Simulation summary

Within PET-OMat-S (machine-learned potential), BaSnO3 (space group Pm-3m) (at 12 GPa) is found to have a G_Hill of 106.9 GPa, a VRH Young's modulus of 269.8 GPa, a single-crystal elastic constant C11 of 343.8 GPa, a single-crystal elastic constant C12 of 111.4 GPa, a single-crystal elastic constant C44 of 101.1 GPa and a Poisson's ratio (Voigt–Reuss–Hill average) of 0.262. Experimentally, BaSnO3 (Pm-3m) at ambient pressure has a shear modulus of 99.9 GPa (ceramic, 298 K, 95% dense), a Young's modulus of 244 GPa (powder, ultrasonic pulse-echo) and a Poisson's ratio of 0.221 (polycrystal, 95% dense, ultrasonic pulse-echo).

orthorhombic Co1 Cu1 Fe1 Ge1 Sn1 (space group Pmma) (↑↓↑↓ spin order) was studied in r2SCAN, where its total magnetic moment per atom equals 0.00 μB per atom.

Ni3Cd (space group I4/mmm) was studied in PBEsol, where its v_L (polycrystal) equals 4.999 km/s, its shear sound speed (polycrystalline) equals 2.307 km/s and its Debye temperature Θ_D from the average sound velocity equals 334.6 K.

Within PET-OMat-S (machine-learned potential), rhombohedral Al4 Pt1 Ru3 (space group R-3m) (ε_biax = +1.5% in the (0001) plane) is found to have a volume of 13.9 Å³/atom.

trirutile Fe2TeO6 was studied in rSCAN, where its max. atomic spin moment m_s equals 4.169 μB. Measurements on it find an ordered moment of 4.2 μB (tetragonal, for Fe, neutron diffraction).

Within HSE06, hexagonal Ni5 Zn1 (space group P-62m) (remark: doubtful: it includes the strain energy of another functional's geometry) is found to have a ΔH_f of -0.04 eV per atom.

orthorhombic Ge1 Hf3 O8 (space group Cmmm) was studied in HSE06 (remark: doubtful: it includes the strain energy of another functional's geometry), where its ΔH_f equals -2.85 eV per atom.

La4AgS7 (space group C2/m) was studied in BEEF-vdW, where its electronic density of states near the Fermi level (within about 0.4 eV) equals 0.066 states/eV per atom.

Cu2SiP2 (space group I-42d) was studied in PBEsol, where its ΔH_f equals -0.12 eV per atom.

Within PBEsol, orthorhombic Hf2 N4 Ti1 Zr1 (space group Pmmm) is found to have a ΔH_f of -1.88 eV per atom.

Within SevenNet-0 (machine-learned potential), orthorhombic Mo1 Ni5 (space group Cmmm) is found to have a bulk elastic modulus of 228 GPa.

Within LDA, hexagonal In1 N1 Ti2 (space group P63/mmc) (ε_biax = -1.5% in the (0001) plane) is found to have an electronic density of states near the Fermi level (within about 0.2 eV) of 0.472 states/eV per atom.

Within PBEsol, Zr2HfPdSi4 (space group Pm) is found to have an electronic density of states near the Fermi level (within about 0.2 eV) of 0.510 states/eV per atom.

orthorhombic Al3 As3 In1 P1 (space group Amm2) (under +3% shear between [100] and [001]) was studied in HSE06, where its computed minimum direct energy gap equals 1.797 eV, its median photon energy of the optical transitions equals 5.212 eV, its strain energy equals 3.482 meV/atom and its shear stress equals 1.581 GPa.

Within TASK, 2H-ZnS (under +1.2% shear between [1-100] and [11-20]) is found to have an electron effective mass of 0.24 m0. When unstrained ZnS (P63mc) is measured, the electron mass is 0.28 m_e (experimental value quoted from Madelung's 1992 compilation).

Cd4GeSiO8 (space group P2/m) (+2.4% biaxial strain in the (010) plane, other dimensions held) was studied in HSE06, where its computed band gap equals 2.04 eV.

Within r2SCAN, tetragonal Al2 Nb3 (space group P4/mbm) (pressurized to 20 GPa) is found to have a volume of 15.5 Å³/atom.

Within TASK, rhombohedral Cl6 Sn1 Zn1 (space group R-3) is found to have a computed minimum direct energy gap of 3.074 eV.

Within PBEsol, hexagonal diamond Si (space group P63/mmc) (under +2.25% shear between [0001] and [1-100]) is found to have a strain energy of 1.492 meV/atom and a shear stress of 1.058 GPa.

tetragonal Ag2 Al1 Ca3 (space group P4/mmm) was studied in LDA, where its ΔH_f equals -0.30 eV per atom.

tetragonal Ca5 Ga4 Sn1 (space group P4/mmm) was studied in LDA, where its electronic density of states near the Fermi level (within about 0.2 eV) equals 0.405 states/eV per atom.

layered LiNbO2 was studied in HSE06, where its computed minimum direct energy gap equals 2.466 eV and its directional harmonic mean hole mass ⟨1/m_h*⟩⁻¹ equals 0.627 m0.

Within LDA, trigonal Cl2 O3 S2 Sn1 (space group P3121) (remark: doubtful: it relaxed to a cell whose proportions differ from the given one's by over 8%) is found to have a volume of 17.2 Å³/atom.

Within PBEsol+DMFT, cubic B1 Co6 Hf2 (space group Fm-3m) (ε_biax = +1.5% in the (001) plane) is found to have a maximum PM-phase persistent d-shell moment of 0.268 μB, a largest instantaneous d-shell magnetic moment of 1.426 μB and a quasi-particle mass in units of the bare band mass of 1.557.

Within HSE06+D3, Ga2TeSe (space group P-3m1) is found to have a computed minimum direct energy gap of 0.983 eV. In experiments on GaTe0.5Se0.5 (alloy, monoclinic, C2/m), the band gap is 1.8 eV (nanostructure, photoluminescence).

rhombohedral Ca1 F6 Re1 (space group R-3) was studied in PBEsol+SOC, where its max. atomic spin moment m_s equals 2.363 μB and its largest orbital moment magnitude on any atom equals 0.153 μB.

Within PBEsol, monoclinic Al2 N4 Sn1 Zn1 (space group Pm) (remark: without LO-TO splitting) is found to have a highest Γ-point phonon frequency of 722 cm^-1.

orthorhombic C1 Cl2 F3 I1 (space group Cmce) (+2.4% axial strain in the [001] direction) was studied in LDA, where its computed band gap equals 1.95 eV.

Within PBEsol, Ba2Al3GaO8 (space group P3) is found to have a ΔH_f of -2.87 eV per atom.

tetragonal Se2 Sr1 Te1 (space group P4mm) was studied in HSE06, where its computed band gap equals 0.00 eV.

monoclinic Ag3 Cu2 Ir2 (space group C2/m) was studied in TM (remark: doubtful: it includes the strain energy of another functional's geometry), where its ΔH_f equals 0.34 eV per atom.

Within PET-OMat-S (machine-learned potential), monoclinic In3 Pd4 Sn2 (space group C2/m) is found to have a lowest Γ-point phonon frequency excluding acoustic modes (imaginary reported as negative) of 34.43 cm^-1.